Computed values

HfTiS4 in P3m1 | PET-OMat-S+D3(BJ) (machine-learned potential) | E_f -1.5 eV atom⁻¹
MoSeTe, isolated sheet, +1.5% biaxial strain in its plane | DFT-LDA | lowest Γ-point phonon frequency excluding acoustic modes (imaginary reported as negative) 138.6 cm^-1
h-BN in P63/mmc, +0.8% uniaxial strain along [1-100] | rev-vdW-DF2 | CBM effective mass 0.52 mₑ
TiAl in P4/nmm, -1.5% uniaxial strain along [100] | r²SCAN | lowest Γ-point phonon frequency excluding acoustic modes (imaginary reported as negative) 99.04 cm^-1
W3Ta3PtAg in Pmmm, -2.25% biaxial strain in the (001) plane, other dimensions held | GGA-PBEsol | density of states within about 0.2 eV of the Fermi energy 0.764 states/eV per atom | E(ε) − E(0) 31.36 meV atom⁻¹ | average of the two in-plane principal stresses (tension taken as positive) -14.48 GPa
Mo3TiN4 in R-3m, on the lattice of Zr3TiN4 | DFT-LDA | density of states within about 0.2 eV of the Fermi energy 0.741 states/eV per atom
Nd2Co19Si3 in C2/m | GGA-PBE | mean atomic volume 12 Å³ per atom
RhPtCuAl in F-43m | LDA (VWN)+SOC | density of states within about 0.2 eV of the Fermi energy 0.691 states/eV per atom | average vF 3.720 10⁵ m/s
SnGe3Se4 in Pm | rev-vdW-DF2 | calculated min. direct gap 0.812 eV
In4PBi3 in Amm2, -0.5% uniaxial strain along [010] | MACE-MPA-0 (machine-learned potential) | mean atomic volume 29 Å³ per atom
NbWS2Se2 in P-6m2 | vdW-DF | density of states within about 0.2 eV of the Fermi energy 0.495 states/eV per atom
La3TiO6 in P-62m | GGA-PBEsol | magnetic moment per atom 0.1 μ_B/atom
PbGe5C2 in P3m1, at 4 GPa | rVV10 | calculated bandgap energy 0.0 eV
BiCl3, isolated sheet | HSE06@PBE | ionization potential (IP) 8.3 eV
MoW3 in Ama2 | r²SCAN | theoretical density 16.66 g/cm³ | average nearest-neighbor distance ⟨dNN⟩ 2.599 angstrom | cell parameter a 5.069 angstrom | b-axis lattice constant 7.136 angstrom | unit-cell parameter c 7.138 angstrom | average of the 14 shortest interatomic distances from the Mo site 2.938 angstrom
Zn2SnO4 in Pbam | HSE06@PBE | calculated min. direct gap 2.736 eV
HfMoWTiO8 in Pmmm, +2% biaxial strain in the (100) plane, other dimensions held | GGA-PBE | calculated bandgap energy 0.0 eV
MnWSb2 in P-3m1, at 3 GPa | GGA-PBE | mean atomic volume 20 Å³ per atom
Y3Sc2InN6 in P2/m, +1.5% uniaxial strain along [100] | PET-OMat-S+D3(BJ) (machine-learned potential) | mean atomic volume 13 Å³ per atom
InCu7O4 in P2/m | GGA-PBEsol | mean atomic volume 14 Å³ per atom
Fe2HfTiO6 in R3, at 3 GPa | MACE-MPA-0 (machine-learned potential) (remark: doubtful: it relaxed to a cell whose proportions differ from the given one's by over 8%) | mean atomic volume 11 Å³ per atom
In4PAs2Sb in Pmm2, -2.4% biaxial strain in the (001) plane | DFT-LDA | mean atomic volume 28 Å³ per atom
α-AlAsO4, +3% biaxial strain in the (0001) plane, other dimensions held | PET-OMat-S (machine-learned potential) | E(ε) − E(0) 5.330 meV atom⁻¹ | average of the two in-plane principal stresses (tension taken as positive) 1.866 GPa
lanarkite (Pb2SO5) | LAK | calculated min. direct gap 3.694 eV
LaPt5 in P6/mmm | GGA-PBEsol | E_f -0.7 eV atom⁻¹
GeSi3 in P3m1, +2.4% biaxial strain in the (0001) plane | GGA-PBEsol (remark: doubtful: the gap is so narrow that the bands may be inverted) | CBM effective mass 0.12 mₑ
MgCdIn4O8 in F-43m, -2% uniaxial strain along [110] | GGA-PBEsol | mean atomic volume 13 Å³ per atom
CdZn5O6 in P3m1 | r2SCAN+rVV10 | mean atomic volume 12 Å³ per atom
FeBrCl in P4/nmm | WC (remark: doubtful: the result may have an error that comes from the set-up or the analysis) | density of states within about 0.2 eV of the Fermi energy 1.778 states/eV per atom | electron spin polarization in an energy window around EF -99.05 %
L10 NiFe in P4/mmm, +0.8% uniaxial strain along [001] | GGA-PBE | density of states within about 0.2 eV of the Fermi energy 0.641 states/eV per atom | average vF 4.687 10⁵ m/s | electron spin polarization in an energy window around EF -43.25 % | maximum local spin moment 2.637 Bohr magnetons | E(ε) − E(0) 0.362 meV atom⁻¹ | axial stress under uniaxial loading (tensile positive) 1.517 GPa [expt.: unstrained NiFe (alloy, Fm-3m): ordered moment 2.6 μB (for Fe, neutron diffuse scattering)]
Sr2TiMnO6 in P4/mmm, -1% uniaxial strain along [100] | LAK (remark: not the ground state) | magnetic moment per atom 0.3 μ_B/atom
Lu3In2As5 in C2/m | DFT-LDA | average of the 6 shortest interatomic distances from the As site 2.806 angstrom